Simulation summary

PBE+D3(BJ) run on HfSSe (P2/m) finished: atomic volume = 23 Å³/atom
r2SCAN meta-GGA run on TiHfCN (Pm), +1.6% axial strain in the [001] direction finished: atomic volume = 11 Å³/atom
PBEsol+D3(BJ) run on Zn2Al2O5 (P63/mmc), at 12 GPa finished: atomic volume = 10 Å³/atom
DFT (PBEsol) run on CaGa2Se4 (calcium selenogallate) (I-4) finished: atomic volume = 26 Å³/atom; vs lab value: CaGa2Se4 (Fddd): volume = 25.00 Å³/atom (diffraction)